First-principles data

| compound | space group | system | theory | remark | result | lab value |
|---|---|---|---|---|---|---|
| kotulskite (PdTe) | P63/mmc | +1.2% uniaxial strain along [1-100] | DFT (LDA) | - | mean density of states in a window of roughly ±0.2 eV centred on E$_F$ 0.497 states/eV per atom; average v$_F$ 5.932 10⁵ m/s; ΔE vs. the undeformed cell 0.589 meV atom⁻¹; applied uniaxial stress (σ > 0 for tension) 0.833 GPa | - |
| monoclinic InGaAlVAs$_4$ | Pm | - | PBEsol+DMFT | - | computed energy band gap 0.00 eV | - |
| Hf2NbGe | P4/mmm | - | MS-B86bl | - | formation energy -0.38 eV/atom | - |
| rhombohedral MgHg$_6$Se$_5$Te$_2$ | R3m | biaxially strained by -2.4% in the (0001) plane | DFT-PBEsol | without LO-TO splitting | maximum zone-center phonon frequency (no LO-TO splitting) 310 1/cm | - |
| rhombohedral TiTeHI | R3m | - | PET-OMat-S+D3(BJ) (machine-learned potential) | - | average volume per atom 19.9 Å³/atom | - |
| inverse Heusler Mn$_2$RuSn | - | biaxially strained by -1.5% in the (111) plane | DFT-PBEsol | doubtful | wavenumber of the lowest-lying optical phonon at the Brillouin zone centre (negative if imaginary) 203.4 1/cm | - |
| rhombohedral CdIn$_4$P$_4$Se | R3m | - | SevenNet-0 (machine-learned potential) | - | C44 19.78 GPa; Poisson's ratio (Voigt–Reuss–Hill average) 0.304; isotropic aggregate V$_P$ 4.256 km/s; transverse wave speed c$_T$ in a polycrystalline solid 2.259 km/s; Debye temperature from elastic wave velocities 250.4 K | - |
| hexagonal ordered Si$_{0.5}$Sn$_{0.5}$ | P6$_3$mc | biaxially strained by -0.5% in the (0001) plane | GFN1-xTB (tight binding) | - | average volume per atom 27.4 Å³/atom | - |
| chalcopyrite ZnGeAs$_2$ | - | -2% uniaxial deformation along [100] | PBEsol+D3(BJ) | - | average volume per atom 21.6 Å³/atom | unstrained ZnGeAs2 (I-42d): volume 22.40 Å³/atom (diffraction) |
| La2PSb | P4/mmm | - | DFT (LDA) | - | average volume per atom 29.8 Å³/atom | - |
| tetragonal Mg$_2$Zr$_2$Cd | I4/mmm | - | hybrid DFT (HSE06) | - | formation energy -0.02 eV/atom | - |
| 1T-SnS$_2$ | - | applied [11-20]–[1-100] shear of +4.5% | MACE-MPA-0+D3(BJ) (machine-learned potential) | - | ΔE vs. the undeformed cell 6.566 meV atom⁻¹; τ$_{shear}$ 2.103 GPa | - |
| orthorhombic Ti$_3$Ta$_6$Mo$_2$W | Immm | - | PET-OMAD-S (machine-learned potential) | - | average volume per atom 16.7 Å³/atom | - |
| tetragonal CaYSb | P4/nmm | - | DFT (r2SCAN) | - | mean density of states in a window of roughly ±0.2 eV centred on E$_F$ 0.695 states/eV per atom; direction-averaged Drude plasma frequency 1.549 eV; ab-plane unscreened plasma frequency 1.581 eV; ρ × λ (directional average) 53.36 10⁻¹⁶ Ω m²; bulk resistivity × MFP, basal plane 47.51 10⁻¹⁶ Ω m² | - |
| orthorhombic ordered Ba$_{0.75}$Sr$_{0.25}$O | Cmmm | - | r²SCAN+D3(BJ) | - | computed energy band gap 2.40 eV | - |
| rhombohedral BaCO$_3$ | R3m | ε$_{biax}$ = +1% in the (0001) plane, all other strains zero | DFT-PBEsol | - | computed minimum direct band gap 4.667 eV | - |